Simulation summary

## Hf2NbTe6 in P-31m, P-31m order with 67% unlike pairs
HSE06+D3(BJ) results
density of states N(E) averaged over approximately E_F ± 0.4 eV: 0.375 states/eV per atom

## Ag3AlS4 in Pc
hybrid DFT (HSE06) results
theoretical band gap: 0.00 eV

## ordered Ba0.25Sr0.75O in Pm-3m
hybrid DFT (HSE06) results
cell parameter a: 5.264 angstrom
crystallographic density D_x: 5.286 g/cm^3
mean nearest-neighbour distance: 2.632 angstrom

## Ti2MnSe3S3 in Cm
hybrid DFT (HSE06) results
density of states N(E) averaged over approximately E_F ± 0.2 eV: 0.060 states/eV per atom
spin polarisation in the vicinity of the Fermi level: 81.27 %
maximum local spin moment: 3.577 μ_B

## CoPd5 in Amm2
DFT (r2SCAN) results
volume: 14.5 A^3/atom

## Si6CSn4Ge in P1, at 2 GPa
DFT (r2SCAN) results
volume: 21.9 A^3/atom

## Al8C2S7O in Cm, +0.75% biaxial strain in the (010) plane
DFT-PBEsol results
electron effective mass m*: 0.32 m₀

## ordered Ga0.2Al0.8As in I-4m2
DFT (r2SCAN) results
directional harmonic mean hole mass ⟨1/m_h*⟩⁻¹: 0.241 m₀

## ordered Mg0.25Zn0.75Co in P4/mmm
hybrid DFT (HSE06) results
E_f: -0.11 eV per atom

## β-mercury sulfide in F-43m, +3.6% uniaxial strain along [110], other dimensions held
DFT-PBEsol results
energy relative to the unstrained structure: 8.655 meV atom⁻¹
uniaxial stress σ (positive in tension): 3.052 GPa

## mercury selenide in P3_221, +2.4% uniaxial strain along [1-100]
hybrid DFT (HSE06) results
remark: doubtful: two programs disagree under PBEsol
electron effective mass m*: 0.52 m₀
measured: unstrained HgSe (zinc blende, F-43m): electron mass = 0.03 m_e

## chalcopyrite magnesium silicon phosphide in I-42d, -4.5% uniaxial strain along [110], other dimensions held
B1WC results
theoretical minimum direct energy gap: 2.004 eV
measured: unstrained MgSiP2 (chalcopyrite, I-42d): band gap = 2.34 eV (UV-vis-NIR transmittance)

## In3Al2N3P2 in Cm
PET-OMat-S (machine-learned potential) results
lowest zone-center optical phonon frequency (negative if imaginary): 71.17 cm^-1

## silicon tetrafluoride in C2/c, +1% biaxial strain in the (001) plane
vdW-DF-C09 results
electron effective mass m*: 0.65 m₀

## ordered SnTaS0.5Se3.5 in P3m1
LAK results
density of states N(E) averaged over approximately E_F ± 0.4 eV: 0.323 states/eV per atom

## Mn2Ir3Zn in P4/mmm
MACE-MPA-0 (machine-learned potential) results
remark: not the ground state
lowest zone-center optical phonon frequency (negative if imaginary): 65.90 cm^-1

## C5FeS5 in C2/c
hybrid DFT (HSE06) results
electron effective mass m*: 2.84 m₀

## delta′-NbN in P63/mmc, -1.5% uniaxial strain along [11-20]
optB88-vdW results
volume: 10.8 A^3/atom
measured: unstrained NbN (P63/mmc): volume = 10.55 Å³/atom (diffraction)

## CuAuSn in I4/mmm, +3% biaxial strain in the (001) plane
DFT (r2SCAN) results
volume: 18.6 A^3/atom

## Na2MgZrSeS3 in C2/m, C2/m order with 50% unlike pairs
DFT-PBEsol results
volume: 20.5 A^3/atom

## VRe in P2_1/m
hybrid DFT (HSE06) results
density of states N(E) averaged over approximately E_F ± 0.2 eV: 0.402 states/eV per atom
avg. Fermi velocity v_F: 6.445 10⁵ m/s

## Na3Ag3As2 in R-3m, on the lattice of Na3Ag3Sb2
evGW@r2SCAN results
onset of the high-absorption region (α ≥ 10/μm): 1.697 eV
R at 589 nm: 41.26 %
refractive index at a wavelength of 589 nm: 3.999
k at 589 nm: 1.497
refractive index at a wavelength of 193 nm: 1.001
k at 193 nm: 1.544

## Re4Fe2PtPd3 in P4mm
PET-OMat-S (machine-learned potential) results
elastic stiffness constant C11: 181.5 GPa
elastic stiffness constant C12: 326.2 GPa
elastic stiffness constant C13: 199.8 GPa
elastic stiffness constant C33: 337.3 GPa
elastic stiffness constant C44: 136.7 GPa

## Cu2CdO4 in I4_1/a, +3% biaxial strain in the (001) plane, other dimensions held
DFT-PBEsol results
energy relative to the unstrained structure: 13.90 meV atom⁻¹
mean biaxial stress (tension positive): 7.410 GPa

## ordered HfPtS1.5Se2.5 in P3m1, +1% uniaxial strain along [1-100]
HSE06+D3 results
theoretical band gap: 0.80 eV

## Sr2HfSe4 in P21/m, on the lattice of Ba2HfSe4
hybrid DFT (HSE06) results
theoretical minimum direct energy gap: 3.126 eV

## ordered CuCNTe0.5Se0.5 in P3m1
DFT (r2SCAN) results
onset of the high-absorption region (α ≥ 10/μm): 3.052 eV
R at 589 nm: 18.27 %
refractive index at a wavelength of 589 nm: 2.489
k at 589 nm: 0.091
refractive index at a wavelength of 193 nm: 1.794
k at 193 nm: 0.759

## Pb3Sn2CdS6 in C2/m
DFT-PBEsol results
E_f: -0.52 eV per atom

## Ne in Im-3m, +3% biaxial strain in the (001) plane, other dimensions held
TASK results
remark: doubtful
directional harmonic mean hole mass ⟨1/m_h*⟩⁻¹: 7.776 m₀

## AgMgInTe3 in Cm
DFT-PBEsol results
volume: 33.2 A^3/atom

## La3Ag2NiGa2Sn in Cm
DFT (r2SCAN) results
density of states N(E) averaged over approximately E_F ± 0.4 eV: 0.621 states/eV per atom
energy relative to the ordered Amm2 structure: 3.426 meV atom⁻¹

## Cu4Hg2SiGeS4Se4 in P1, -0.8% biaxial strain in the (010) plane
DFT (r2SCAN) results
volume: 21.0 A^3/atom